DFT results

With r2SCAN, we obtain for Ag2BeGeS4 in I-4 a thermal expansion contribution to the band gap temperature coefficient at 300 K of -0.08 meV/K, a lattice expansion contribution to the zero-point renormalization of the band gap of -24 meV and a thermal expansion contribution to the band gap renormalization at 300 K (including zero-point expansion) of -36 meV.
Calculations on MgZnSe2 in Pmc21 with r2SCAN yield a temperature coefficient of the band gap at 300 K of -0.66 meV/K, a zero-point renormalization of the band gap of -121 meV, a band-gap renormalisation ΔEg at T = 300 K of -261 meV, a thermal shift of the energy gap on going from 0 to 300 K of -140 meV and an average electronic dielectric constant of 5.20.
With r2SCAN, we obtain for hexagonal La3CuSnSe7 in No. 173 a temperature coefficient of the band gap at 300 K of -0.70 meV/K, a zero-point renormalization of the band gap of -109 meV, a band-gap renormalisation ΔEg at T = 300 K of -259 meV, a thermal shift of the energy gap on going from 0 to 300 K of -150 meV and an average electronic dielectric constant of 8.10.
With r2SCAN, we obtain for rhombohedral Y6WO12 in No. 148 a temperature coefficient of the band gap at 300 K of -0.94 meV/K, a zero-point renormalization of the band gap of -921 meV, a band-gap renormalisation ΔEg at T = 300 K of -1095 meV, a thermal shift of the energy gap on going from 0 to 300 K of -174 meV and an average electronic dielectric constant of 4.20.
Calculations on tetragonal Hf3ZrO8 in No. 121 with r2SCAN yield an explicit (electron-phonon) part of the temperature derivative of the energy gap at 300 K of -0.55 meV/K, a band gap ZPR at fixed lattice parameters of -443 meV and an explicit electron-phonon contribution to the Eg shift at 300 K (zero-point plus thermal) of -530 meV.
Calculations on FeAl3 in P42/mnm with r2SCAN yield a temperature coefficient of the band gap at 300 K of -0.18 meV/K, a zero-point renormalization of the band gap of -55 meV, a band-gap renormalisation ΔEg at T = 300 K of -87 meV, a thermal shift of the energy gap on going from 0 to 300 K of -32 meV and an average electronic dielectric constant of 21.20.
With r2SCAN, we obtain for cubic Ga4AsP3 in No. 215 a temperature coefficient of the band gap at 300 K of -0.33 meV/K, a zero-point renormalization of the band gap of -56 meV, a band-gap renormalisation ΔEg at T = 300 K of -123 meV, a thermal shift of the energy gap on going from 0 to 300 K of -67 meV and an average electronic dielectric constant of 9.80.
With r2SCAN, we obtain for orthorhombic GaAl3N4 in No. 31 an explicit (electron-phonon) part of the temperature derivative of the energy gap at 300 K of -0.37 meV/K, a band gap ZPR at fixed lattice parameters of -328 meV and an explicit electron-phonon contribution to the Eg shift at 300 K (zero-point plus thermal) of -383 meV.
With r2SCAN, we obtain for perovskite LaRhO3 a temperature coefficient of the band gap at 300 K of -0.27 meV/K, a zero-point renormalization of the band gap of -159 meV, a band-gap renormalisation ΔEg at T = 300 K of -201 meV, a thermal shift of the energy gap on going from 0 to 300 K of -42 meV and an average electronic dielectric constant of 9.70.
With r2SCAN, we obtain for Cu2ZnSnS4 in Pmn21 a temperature coefficient of the band gap at 300 K of -0.22 meV/K, a zero-point renormalization of the band gap of -68 meV, a band-gap renormalisation ΔEg at T = 300 K of -103 meV, a thermal shift of the energy gap on going from 0 to 300 K of -35 meV and an average electronic dielectric constant of 8.80. Experiment gives Cu2ZnSnS4 (I-4) an electronic permittivity of 7 (room-temperature ellipsometry).
Calculations on shandite Co3InSnS2 with r2SCAN yield an explicit (electron-phonon) part of the temperature derivative of the energy gap at 300 K of -0.17 meV/K, a band gap ZPR at fixed lattice parameters of -31 meV and an explicit electron-phonon contribution to the Eg shift at 300 K (zero-point plus thermal) of -67 meV.
Calculations on tetragonal Ca2Ga2SiO6(OH)2 in No. 121 with r2SCAN yield a temperature coefficient of the band gap at 300 K of -1.50 meV/K, a zero-point renormalization of the band gap of -877 meV, a band-gap renormalisation ΔEg at T = 300 K of -1122 meV, a thermal shift of the energy gap on going from 0 to 300 K of -245 meV and an average electronic dielectric constant of 2.90.
Calculations on geikielite (MgTiO3) in R-3 with r2SCAN yield an explicit (electron-phonon) part of the temperature derivative of the energy gap at 300 K of -0.65 meV/K, a band gap ZPR at fixed lattice parameters of -794 meV and an explicit electron-phonon contribution to the Eg shift at 300 K (zero-point plus thermal) of -885 meV.
Calculations on orthorhombic BaSrZnP2 in No. 36 with r2SCAN yield a temperature coefficient of the band gap at 300 K of -0.15 meV/K, a zero-point renormalization of the band gap of -61 meV, a band-gap renormalisation ΔEg at T = 300 K of -89 meV, a thermal shift of the energy gap on going from 0 to 300 K of -28 meV and an average electronic dielectric constant of 8.70.
Calculations on cubic Ca2NF in No. 227 with r2SCAN yield a temperature coefficient of the band gap at 300 K of -1.10 meV/K, a zero-point renormalization of the band gap of -491 meV, a band-gap renormalisation ΔEg at T = 300 K of -692 meV, a thermal shift of the energy gap on going from 0 to 300 K of -201 meV and an average electronic dielectric constant of 4.00.
With r2SCAN, we obtain for ZnIr2S4 in Fd-3m a temperature coefficient of the band gap at 300 K of -0.35 meV/K, a zero-point renormalization of the band gap of -61 meV, a band-gap renormalisation ΔEg at T = 300 K of -130 meV, a thermal shift of the energy gap on going from 0 to 300 K of -69 meV and an average electronic dielectric constant of 10.50.
Calculations on ScAl3N4 in Cm with r2SCAN yield an explicit (electron-phonon) part of the temperature derivative of the energy gap at 300 K of -0.70 meV/K, a band gap ZPR at fixed lattice parameters of -456 meV and an explicit electron-phonon contribution to the Eg shift at 300 K (zero-point plus thermal) of -570 meV.
Calculations on tetragonal MgCd3Te4 in No. 121 with r2SCAN yield a temperature coefficient of the band gap at 300 K of -0.47 meV/K, a zero-point renormalization of the band gap of -60 meV, a band-gap renormalisation ΔEg at T = 300 K of -170 meV, a thermal shift of the energy gap on going from 0 to 300 K of -110 meV and an average electronic dielectric constant of 6.70.
With r2SCAN, we obtain for CuAu-ordered Ga2AsP a temperature coefficient of the band gap at 300 K of -0.31 meV/K, a zero-point renormalization of the band gap of -43 meV, a band-gap renormalisation ΔEg at T = 300 K of -99 meV, a thermal shift of the energy gap on going from 0 to 300 K of -56 meV and an average electronic dielectric constant of 10.30.
With r2SCAN, we obtain for monoclinic Cu3GaAl2Se6 in No. 5 an explicit (electron-phonon) part of the temperature derivative of the energy gap at 300 K of -0.16 meV/K, a band gap ZPR at fixed lattice parameters of -44 meV and an explicit electron-phonon contribution to the Eg shift at 300 K (zero-point plus thermal) of -75 meV.
Calculations on monoclinic AgAuP3 in No. 12 with r2SCAN (remark: By 300 K the gap moves by over half of itself, which is too much for a theory of second order) yield a temperature coefficient of the band gap at 300 K of 0.41 meV/K, a zero-point renormalization of the band gap of 19 meV, a band-gap renormalisation ΔEg at T = 300 K of 124 meV, a thermal shift of the energy gap on going from 0 to 300 K of 105 meV and an average electronic dielectric constant of 13.60.
With r2SCAN, we obtain for tetragonal Ga2Te5 in No. 87 an explicit (electron-phonon) part of the temperature derivative of the energy gap at 300 K of -0.49 meV/K, a band gap ZPR at fixed lattice parameters of -49 meV and an explicit electron-phonon contribution to the Eg shift at 300 K (zero-point plus thermal) of -166 meV.
With r2SCAN, we obtain for InAl3N4 in Cm a temperature coefficient of the band gap at 300 K of -0.44 meV/K, a zero-point renormalization of the band gap of -324 meV, a band-gap renormalisation ΔEg at T = 300 K of -395 meV, a thermal shift of the energy gap on going from 0 to 300 K of -71 meV and an average electronic dielectric constant of 4.80.
Calculations on orthorhombic Bi2Al4O9 in No. 55 with r2SCAN yield a temperature coefficient of the band gap at 300 K of -0.52 meV/K, a zero-point renormalization of the band gap of -395 meV, a band-gap renormalisation ΔEg at T = 300 K of -480 meV, a thermal shift of the energy gap on going from 0 to 300 K of -85 meV and an average electronic dielectric constant of 4.00.